Crystal  Space group  System  Method  Volume [Å^3/atom]  experiment
Ba2BiO2(AsO4)  Cmc21  -  PBEsol  18.5  -
KPdSn  P21/m  -  r2SCAN  29.6  -
Ba2HfO4  I4/mmm  -  r²SCAN+rVV10  16.5  -
CsClF4  C2/m  -  HSE06  20.6  -
LiMgVO4  Cmcm  -  r2SCAN  10.7  volume 10.80 Å³/atom (293 K, diffraction)
CuTe2  P-3m1  -  r²SCAN+rVV10  23.2  -
Y2AlSi2  Immm  -  PBE  20.4  volume 20.17 Å³/atom (diffraction)
Y5Ge3  P63/mcm  -  r2SCAN  25.2  -
Sr2La2N3H  R-3m  -  HSE06  19.1  -
Zr3Bi2Sb  Cmcm  -  r²SCAN+rVV10  24.5  -
LuAu4  I4/m  no spin  r²SCAN+rVV10  18.2  -
CaAl4  I4/mmm  -  r2SCAN  21.0  -
NaCaFeF6  P3  -  r2SCAN  11.7  -
YAgSe2  P-421m  -  r²SCAN+rVV10  24.2  -
TlPO2F2  I41  -  r2SCAN  17.3  -
SnP  P-3m1  no spin  r2SCAN  27.1  -